First-principles data

beta-BW, +2.4% uniaxial strain along [010]
functional: GGA-PBEsol
minimum optical phonon frequency ω<sub>min</sub> at the Γ point (imaginary modes negative): 147.4 cm^-1

CaClNSr (R3m)
functional: r²SCAN
remark: doubtful
harmonic mean of the directional hole effective masses: 2.796 m_0

AlIn<sub>2</sub>Ti<sub>3</sub> (P4/mmm)
functional: HSE06
density of states within about 0.2 eV of the Fermi energy: 0.539 states/eV per atom

Ag<sub>2</sub>S<sub>3</sub> (Fdd2)
functional: r²SCAN
minimum optical phonon frequency ω<sub>min</sub> at the Γ point (imaginary modes negative): 10.13 cm^-1
isotropic average of the lattice thermal conductivity tensor at 300 K: 0.430 W/(m K)
isotropic average of the lattice thermal conductivity tensor at 300 K in the absence of isotopic disorder: 0.429 W/(m K)

Ca<sub>3</sub>GeO (Imma)
functional: TASK
calculated energy gap: 0.89 eV
expt.: band gap = 0.8 eV (powder, diffuse reflectance)

marshite (CuI), at 1 GPa
functional: PET-OMAD-S (machine-learned potential)
remark: without LO-TO splitting
top zone-centre optical mode: 152 cm^-1
expt.: CuI (zinc blende (gamma), F-43m) at ambient pressure: highest zone-centre phonon = 133.3 cm⁻¹ (single crystal, 10 K, first-order Raman scattering)

MgSn2Sb2 (Cmc21)
functional: GGA-PBEsol
ΔE<sub>f</sub>: -0.08 eV atom⁻¹

CFeY<sub>2</sub>Zn (P4/mmm)
functional: PBEsol+DMFT
maximum PM-phase persistent d-shell moment: 0.364 μ_B
largest instantaneous d-shell magnetic moment: 1.823 μ_B
quasiparticle mass enhancement 1/Z: 1.341

wurtzite-derived Mg<sub>2</sub>N<sub>3</sub>P
functional: HSE06+BSE
lowest direct exciton binding energy: 0.621 eV
refractive index at 589 nm including excitonic effects: 2.141

B19 MoIr (Pmma), +1% biaxial strain in the (001) plane
functional: MACE-MPA-0 (machine-learned potential)
remark: without LO-TO splitting
top zone-centre optical mode: 185 cm^-1

BGaTa<sub>2</sub> (R3m), on the lattice of Ta2GaC
functional: GGA-PBEsol
density of states within about 0.2 eV of the Fermi energy: 0.293 states/eV per atom
average Fermi velocity: 5.252 10⁵ m/s

NbP (Pnma), on the lattice of WP
functional: GGA-PBEsol
mean distance to the closest neighbouring atom: 2.426 angstrom
⟨d<sub>NN</sub>⟩ (Nb site, 6-fold coordination): 2.489 angstrom

Rb3WS4 (I-43m)
functional: r²SCAN
ΔE<sub>f</sub>: -1.14 eV atom⁻¹

ordered PbSnSeTe<sub>0.5</sub>S<sub>0.5</sub> (Cm)
functional: MACE-MPA-0 (machine-learned potential)
ΔE<sub>f</sub>: -0.45 eV atom⁻¹

Ga<sub>2</sub>MgSc<sub>3</sub> (P4/mmm)
functional: r²SCAN+D3(BJ)
ΔE<sub>f</sub>: -0.49 eV atom⁻¹

IrNiV<sub>6</sub> (Pm-3)
functional: MACE-MPA-0 (machine-learned potential)
B<sub>0</sub>: 189 GPa

CaYSe2 (R-3m)
functional: SevenNet-l3i5 (machine-learned potential)
minimum optical phonon frequency ω<sub>min</sub> at the Γ point (imaginary modes negative): 119.5 cm^-1

Ti3MoCN3 (Pmm2, no. 25)
functional: PBEsol+DMFT
maximum PM-phase persistent d-shell moment: 0.177 μ_B
largest instantaneous d-shell magnetic moment: 1.710 μ_B
quasiparticle mass enhancement 1/Z: 1.160

S<sub>4</sub>Se<sub>2</sub>Ti<sub>3</sub> (P3m1), on the lattice of Hf3S4Se2
functional: evGW0@r²SCAN
calculated energy gap: 1.21 eV

ordered Hf<sub>0.5</sub>Ti<sub>1.5</sub>TaN<sub>3</sub> (P-6m2)
functional: optB86b-vdW
ΔE<sub>f</sub>: -1.67 eV atom⁻¹

As<sub>2</sub>LaPt<sub>2</sub> (I4/mmm)
functional: GGA-PBEsol
minimum optical phonon frequency ω<sub>min</sub> at the Γ point (imaginary modes negative): 77.21 cm^-1
basal-plane ρ<sub>e</sub>-ph at 300 K: 21.76 μΩ-cm
c-axis resistivity due to electron-phonon scattering at 300 K: 59.16 μΩ-cm
total EPC strength λ: 0.701
electron MFP at 300 K: 5.066 nm

CN<sub>4</sub>NbTa<sub>4</sub> (P3m1)
functional: GGA-PBEsol
minimum optical phonon frequency ω<sub>min</sub> at the Γ point (imaginary modes negative): 84.27 cm^-1
basal-plane ρ<sub>e</sub>-ph at 300 K: 15.25 μΩ-cm
c-axis resistivity due to electron-phonon scattering at 300 K: 191.7 μΩ-cm
total EPC strength λ: 0.207
electron MFP at 300 K: 9.550 nm

AuCu<sub>2</sub>In (P4/mmm), on the lattice of AuAg2In
functional: LDA
density of states within about 0.2 eV of the Fermi energy: 0.309 states/eV per atom
average Fermi velocity: 10.94 10⁵ m/s

AlGa<sub>2</sub>P<sub>3</sub> (I-4m2), at 6 GPa
functional: GGA-PBEsol
calculated energy gap: 1.34 eV